[HSEsol] InS (R3m), -2.4% biaxial strain in the (0001) plane: computed minimum direct band gap = 2.039 eV [experiment: unstrained InS (Pnnm): smallest direct gap = 2.44 eV (single crystal, 300 K, optical measurements)]
[PET-MAD-S 1.6 (machine-learned potential)] ordered CsNbTe0.5S0.5Se2 (P1, triclinic): volume = 34.1 Å3/atom
[r2SCAN+D3(BJ)] Ga4Te3Se (P3m1): a-axis length = 3.998 Å, c lattice constant = 16.74 Å, ρ_calc = 5.306 g/cm^3, nearest-neighbor distance averaged over all atoms = 2.521 Å, shortest Te–X distance (X in the first shell) = 2.641 Å, distance from Te to its farthest first-shell neighbor = 2.644 Å
[PBEsol] AlInCaCl6 (P312, trigonal): c44 = 7.88 GPa, maximum zone-centre vibrational frequency of the computational cell = 341.0 cm^-1, Poisson's ratio (Voigt–Reuss–Hill average) = 0.345, longitudinal sound speed in the polycrystalline material = 3.351 km/s, aggregate shear-wave velocity V_S = 1.629 km/s, Θ_D (elastic) = 178.7 K
[HSE06] In3CuAs2S2 (P-4m2, tetragonal): volume = 24.9 Å3/atom
[r2SCAN] Au3Nb2Ta (P4/mmm, tetragonal): resistivity ρ at 300 K = 14.5 uOhm cm
[revTPSS] AgIn4LaS8 (R3m, rhombohedral) (remark: doubtful: it includes the strain energy of another functional's geometry): ΔH_mix relative to La5AgS8 (F-43m) and In5AgS8 (F-43m) = 42.07 meV/atom
[mBEEF] Ta3TiC2 (P3m1, trigonal): DOS within ~0.2 eV of E_F = 0.545 states/eV per atom
[r2SCAN] B3N2As (I-4m2), +0.75% uniaxial strain along [110]: frequency of the lowest Γ-point optical mode (negative values denote imaginary frequencies) = 273.6 cm^-1, lattice thermal conductivity at 300 K, averaged over x, y and z = 85.57 W/(m·K), basal-plane (⊥ c) lattice thermal conductivity at T = 300 K = 100.7 W/(m·K), isotropic average of the lattice thermal conductivity tensor at 300 K in the absence of isotopic disorder = 88.91 W/(m·K)
[PBEsol+D3] CrB-type CaSi, -2% uniaxial strain along [100]: volume = 22.4 Å3/atom [experiment: unstrained CaSi (Cmcm): volume = 24.22 Å³/atom (diffraction)]
[PBEsol] W7Mo2 (P-3m1, trigonal) (remark: without LO-TO splitting): highest-frequency Γ mode without LO–TO splitting = 235 cm^-1
[PET-MAD-S 1.6+D3(BJ) (machine-learned potential)] YRb2CsI6 (R3, rhombohedral): VRH shear modulus G = 2.53 GPa, Hill-averaged Young's modulus = 7.02 GPa, c11 = 16.54 GPa, c12 = 11.31 GPa, c13 = 8.38 GPa, c33 = 9.77 GPa
[HSE06] InMn (P6/mmm, hexagonal), -1% uniaxial strain along [11-20]: DOS within ~0.2 eV of E_F = 0.443 states/eV per atom, spin polarization around the Fermi energy = -26.08 %, maximum site-projected spin moment = 4.244 μB, E_strain = 0.576 meV/atom, longitudinal stress in uniaxial tension (+) or compression (−) = -0.882 GPa
[r2SCAN] Ag2SiS3 (Cc, monoclinic), -3% uniaxial strain along [010]: static k value = 9.1
[HISS] Al4Ir5Ge (P4/mmm, tetragonal), -2% uniaxial strain along [110]: DOS within ~0.2 eV of E_F = 0.167 states/eV per atom, longitudinal stress in uniaxial tension (+) or compression (−) = -6.537 GPa
[r2SCAN+D3(BJ)-ATM] Li2O (P4_2/mnm, tetragonal), -1.2% biaxial strain in the (110) plane: volume = 9.0 Å3/atom [experiment: unstrained Li2O (Fm-3m): volume = 8.19 Å³/atom (diffraction)]